DFT results

PBEsol run on Pt₇PdGe₂ [Cm] finished: formation energy per atom = -0.23 eV per atom
LDA run on ZnCuAg₂ [P4mm] finished: formation energy per atom = -0.05 eV per atom
PBEsol run on AlCo2Ga [Fm-3m] finished: mean density of states in a window of roughly ±0.2 eV centred on EF = 0.585 states/eV per atom, Fermi velocity averaged over the Fermi surface = 2.779 10⁵ m/s
PET-MAD-S 1.6 (machine-learned potential) run on Zn₂Ag₂LaMg [P3̄m1] (remark: without LO-TO splitting) finished: highest optical phonon frequency at Γ = 199 cm⁻¹
PET-MAD-S 1.6 (machine-learned potential) run on HgSrSi [P6₃/mmc], +0.8% strain applied along the [0001] axis (remark: without LO-TO splitting) finished: highest optical phonon frequency at Γ = 249 cm⁻¹
MACE-MPA-0 (machine-learned potential) run on ordered Mg₀.₇₅Zn₀.₂₅Ge₂ [R3̄m] finished: elastic stiffness c44 = 13.12 GPa, isotropic Poisson ratio (VRH) = 0.363, longitudinal sound speed in the polycrystalline material = 3.952 km s⁻¹, transverse sound velocity vt of the polycrystalline aggregate = 1.831 km s⁻¹, Debye temperature derived from elastic moduli = 222.8 K
LDA run on NiSr₂O₃ [Immm] (remark: doubtful: it includes the strain energy of another functional's geometry) finished: formation energy per atom = -2.51 eV per atom
PET-OMAD-S (machine-learned potential) run on Tl₂SeI₄ [I4/mmm] finished: wavenumber of the lowest-lying optical phonon at the Brillouin zone centre (negative if imaginary) = 18.99 cm⁻¹
PET-OMat-S (machine-learned potential) run on MnBeZn2O4 [I-42m], -2.4% uniaxial strain along [110], other dimensions held (remark: without LO-TO splitting) finished: highest optical phonon frequency at Γ = 680 cm⁻¹
PET-OMAD-S (machine-learned potential) run on Sc3CuIn3Si2 [P-62m] finished: elastic stiffness c44 = 54.70 GPa, isotropic Poisson ratio (VRH) = 0.300, longitudinal sound speed in the polycrystalline material = 4.986 km s⁻¹, transverse sound velocity vt of the polycrystalline aggregate = 2.662 km s⁻¹, Debye temperature derived from elastic moduli = 333.9 K
DD-r2SCANH run on Rh2O3(II)-type Ga₂O₃, ε = +2% along [001], all other strain components zero finished: calculated direct band gap = 5.326 eV [measured: unstrained Ga2O3 (β, C2/m): smallest direct gap 4.9 eV (ARPES)]
optB88-vdW run on NiMn₂Cr [P4/mmm], +0.75% strain applied along the [100] axis (remark: doubtful) finished: magnetic moment per atom = 1.18 μB/atom
HSE06 run on Co₈Lu₃Yb [P4̄m2] finished: mean density of states in a window of roughly ±0.4 eV centred on EF = 0.382 states/eV per atom, spin polarization near EF = -11.56 %, highest spin moment of any atom = 1.832 μB
vdW-DF run on SbInS3 [R3c] finished: calculated bandgap = 1.16 eV
r2SCAN run on BaSb2O6 [P4/mmm] finished: formation energy per atom = -1.85 eV per atom
PBEsol+DMFT run on Cr3Si-type SnMo₃, (110) plane strained biaxially by -0.8% finished: calculated bandgap = 0.00 eV
MS-B86bl run on ZnHf₂N [R3̄m], (0001) plane strained biaxially by -1.2% (remark: doubtful) finished: Fermi velocity averaged over the Fermi surface = 4.526 10⁵ m/s
LDA run on SnAl₄Ni [P4/mmm] finished: wavenumber of the lowest-lying optical phonon at the Brillouin zone centre (negative if imaginary) = 107.6 cm⁻¹
SG4 run on ordered MgS₀.₈Te₀.₂ [I4̄m2], (001) plane strained biaxially by -2% finished: calculated bandgap = 1.36 eV
PET-OMAD-S (machine-learned potential) run on In₂Sc₂LaN₅ [C2/m] finished: formation energy per atom = -0.94 eV per atom
HSE06 run on B₄P₂BiSb [P4̄m2] finished: calculated bandgap = 0.80 eV
PBEsol run on Sn₂PtNi [P3̄m1] finished: calculated bandgap = 0.00 eV
vdW-DF3-opt2 run on ordered Ge₀.₇Si₀.₃ [Imm2] (remark: doubtful) finished: me* = 0.23 m_0
r2SCAN+D3(BJ)-ATM run on wurtzite GaP [P6₃mc] finished: calculated bandgap = 1.77 eV [measured: GaP (P63mc): band gap 2.19 eV (nanostructure, film, 10 K, photoluminescence excitation)]
PBEsol run on RbNaCu2Se2 [P-3m1] finished: formation energy per atom = -0.62 eV per atom
HSE06 run on ordered Ta₀.₅Nb₀.₅Mo₂ [P3̄m1] (remark: without LO-TO splitting) finished: highest optical phonon frequency at Γ = 270 cm⁻¹
PBEsol+U run on PbFCl-type CeOBr finished: magnetic moment per atom = 0.33 μB/atom
PBEsol run on Li₂RbCsTe₂ [P4mm] finished: mean atomic volume = 32.7 Å³/atom
r2SCAN run on TaTiSi2As2 [P4mm], on the lattice of TaVSi2As2 finished: ρ(300 K) = 21.8 micro-ohm cm
PBEsol run on Hf2ZrGeO8 [I-4] finished: calculated bandgap = 4.27 eV
r2SCAN run on ordered AlP₀.₇₅Sb₀.₂₅ [Pmm2] finished: highest zone-center phonon frequency of the computed cell = 434.1 cm⁻¹
HSE06 run on HfZrBa₂O₆ [Fm3̄m] finished: mean atomic volume = 14.6 Å³/atom